Computed values

Task: estimate the r2SCAN result for SnSb2Se2Te2 (space group R-3m, No. 166) (biaxially strained by -0.8% in the (0001) plane).
Answer: density of states within about 0.2 eV of the Fermi level 0.269 states/eV per atom, energy relative to the unstrained cell 0.738 meV/atom and mean in-plane stress, positive in tension -0.525 GPa

Task: estimate the SevenNet-0 (machine-learned potential) result for PbHfLaNaO6 (space group F-43m, No. 216) (remark: without LO-TO splitting).
Answer: highest zone-center phonon frequency 838 cm⁻¹

Q: What does GW (G₀W₀@PBEsol) give for wurtzite aluminum nitride?
A: The calculated band gap is 5.78 eV.
In experiments on it, the band gap is 6.1 eV (direct).

Q: What does vdW-DF give for VMn3Li2O8 (space group C2/m, No. 12)?
A: The volume is 10.6 Å³ per atom.

Q: What does SCAN give for beta-tin Ge (space group I41/amd)?
A: The density of states within about 0.2 eV of the Fermi level is 0.399 states/eV per atom and the mean Fermi velocity is 13.66 10⁵ m/s.

Task: estimate the non-SCC DFTB (tight binding) result for beta-cristobalite silicon dioxide (space group I-42d, No. 122) (biaxially strained by +1% in the (001) plane).
Answer: volume 14.3 Å³ per atom
Experiment gives unstrained SiO2 (P3221) a volume of 12.56 Å³/atom (diffraction).

Q: What does r2SCAN give for SnSi3O8 (space group C2/m) (remark: doubtful: it includes the strain energy of another functional's geometry)?
A: The formation energy is -2.58 eV per atom.

Task: estimate the r2SCAN result for AlGa2AsSb2 (space group P3m1, No. 156).
Answer: lowest optical phonon at the zone centre (negative if imaginary) 44.74 cm⁻¹

Q: What does PBEsol give for Ta2ZrC3 (space group P-3m1, No. 164) (+0.8% uniaxial deformation along [0001])?
A: The lowest optical phonon at the zone centre (negative if imaginary) is 101.8 cm⁻¹.

Task: estimate the vdW-DF-cx result for 4H hexagonal elemental silver.
Answer: volume 17.0 Å³ per atom
Measurements on it find a volume of 18.04 Å³/atom (diffraction).

Task: estimate the GFN1-xTB (tight binding) result for 4H-silicon carbide.
Answer: energy relative to the R3m structure 8.07 meV/atom

Q: What does PBEsol give for germanium oxide (GeO2) (space group Ima2, No. 46)?
A: The volume is 19.2 Å³ per atom.
As measured, GeO2 (P42/mnm) has a volume of 9.20 Å³/atom (diffraction).

Q: What does PBEsol give for anti-K2NiF4-type Ca4Sb2O (biaxially strained by +1.6% in the (001) plane)?
A: The calculated band gap is 0.74 eV.

Q: What does HSE06@PBE give for Mo2SSe3 (space group P-3m1, No. 164)?
A: The calculated smallest direct gap is 1.831 eV.

Q: What does PBE give for AlGaO3 (space group R3c, No. 161) (-3% biaxial strain parallel to (0001), zero out-of-plane strain)?
A: The calculated smallest direct gap is 4.306 eV.
Experiment gives AlGaO3 (alloy, R-3c) a band gap of 6.45 eV (film, XPS energy-loss onset).

Q: What does PBEsol give for LaBiAl2O6 (space group P-3m1)?
A: The volume is 13.1 Å³ per atom.

Task: estimate the rSCAN result for sodium scandium tetrafluoride (NaScF4) (space group R-3m, No. 166).
Answer: formation energy -3.83 eV per atom

Task: estimate the PBE result for B2AsSb (space group P-4m2, No. 115) (+2% biaxial strain parallel to (001), zero out-of-plane strain).
Answer: calculated smallest direct gap 0.873 eV

Q: What does SevenNet-l3i5 (machine-learned potential) give for Zr2Co2In (space group P4/mbm) (-3% uniaxial strain along [100])?
A: The volume is 17.3 Å³ per atom.

Q: What does LDA give for GeSiO4 (space group C2, No. 5) (under 3 GPa)?
A: The mean electron effective mass is 0.52 electron masses.

Q: What does PET-OMAD-S (machine-learned potential) give for CaCuP (space group P63/mmc) (+1.5% uniaxial strain along [0001])?
A: The energy relative to the unstrained cell is 0.929 meV/atom and the uniaxial stress, positive in tension is 1.154 GPa.

Q: What does MACE-MPA-0 (machine-learned potential) give for Mo2VN3 (space group P-6m2, No. 187)?
A: The elastic constant C44 is 161.5 GPa, the Poisson's ratio (Hill average) is 0.301, the longitudinal speed of sound in a polycrystal is 8.542 km/s, the transverse speed of sound in a polycrystal is 4.560 km/s and the elastic Debye temperature is 712.4 K.

Task: estimate the PBEsol+D3(BJ) result for CsCl-type CsI (space group Pm-3m) (at 2 GPa).
Answer: mean electron effective mass 0.42 electron masses
Measurements on CsI (CsCl type, Pm-3m) at ambient pressure find an electron mass of 0.42 m_e (band mass, not polaron mass).

Q: What does PBE give for rock salt tin monotelluride (remark: doubtful: the gap is so narrow that the bands may be crossed or inverted)?
A: The calculated smallest direct gap is 0.021 eV.
When SnTe (Fm-3m) is measured, the band gap is 0.18 eV (NaCl type, 300 K).